Computed values

When tetragonal PdAg2H4 in I4/mmm is calculated with PET-OMAD-S (machine-learned potential) (remark: without LO-TO splitting), the highest Γ-point phonon frequency is 1629 1/cm.
When β-quartz SiO2 is calculated with HSE06@PBE, the computed direct gap E_g,dir is 7.639 eV. Experimentally, SiO2 (P42/mnm) has an optical gap of 8.75 eV (single crystal, 290 K, optical absorption threshold).
We ran rev-vdW-DF2 on Ni11Ge2Se4 in P4mm (+2.4% biaxial strain in the (001) plane, other dimensions held) and found that its DOS within ~0.4 eV of E_F is 0.734 states/eV per atom, its E_strained − E_unstrained is 9.825 meV per atom and its ⟨σ_∥⟩ (tension positive) is 4.170 GPa.
We ran DFT-LDA on MgGeN2 in R3m and found that its a is 3.168 Å, its c-axis length is 16.04 Å, its ρ is 4.464 g/cm3 and its mean nearest-neighbour distance is 1.860 Å. As measured, MgGeN2 (Pna21) has a density of 4.41 g/cm³ (X-ray density, X-ray powder diffraction).
When AgTiV2O6 in Cm is calculated with DFT (PBEsol), the avg. NN distance at the Ag site (6 neighbors) is 2.766 Å.
When orthorhombic TiSiO4 in Cmmm is calculated with SevenNet-0 (machine-learned potential), the ΔE_f is -2.8 eV/atom.
We ran AM05 on a two-dimensional (2D) nanosheet of TiSe2 and found that its DOS within ~0.2 eV of E_F is 0.274 states/eV per atom.
When HfMo in Pm-3m (on the lattice of TiMo) is calculated with r2SCAN meta-GGA, the DOS within ~0.2 eV of E_F is 1.393 states/eV per atom and the mean magnitude of the group velocity on the Fermi surface is 5.284 10⁵ m/s.
We ran DFT (PBE) on trigonal Al2Nb3Ti3C4 in P3m1 (uniaxial [11-20] strain of -1%) and found that its computed band gap is 0.0 eV.
We ran PET-OMAD-S (machine-learned potential) on orthorhombic ordered W0.5Mo0.5O3 in Cmm2 (uniaxial [001] strain of -3%) and found that its atomic volume is 14 Å³/atom.
When orthorhombic ordered Ga1.5Al0.5NAs in Cmm2 (+2% (001) biaxial strain) is calculated with PBE+D3, the atomic volume is 17 Å³/atom.
We ran EAM (force field) on orthorhombic NiCo2Fe3 in Cmmm (+2% (001) biaxial strain) (remark: doubtful: it relaxed to a cell whose proportions differ from the given one's by over 8%) and found that its atomic volume is 12 Å³/atom.
We ran DFT (PBE) on tetragonal ordered In0.5Ga0.5Te in I4/mcm (uniaxial [001] strain of +1.6%) and found that its computed band gap is 0.0 eV.
When Ruddlesden-Popper TiSr2O4 in I4/mmm (-1% (110) biaxial strain) is calculated with PET-OMat-S (machine-learned potential), the E_strained − E_unstrained is 2.257 meV per atom and the ⟨σ_∥⟩ (tension positive) is -2.643 GPa.
When triclinic ordered TiSi0.5Ge0.5N2O in P1 (-0.5% (001) biaxial strain) is calculated with MACE-MPA-0 (machine-learned potential), the E_strained − E_unstrained is 0.282 meV per atom and the ⟨σ_∥⟩ (tension positive) is -0.576 GPa.
We ran r2SCAN meta-GGA on trigonal ordered Ge1.5Si1.5N4 in P31c (+3% (0001) biaxial strain) and found that its ⟨σ_∥⟩ (tension positive) is 12.57 GPa.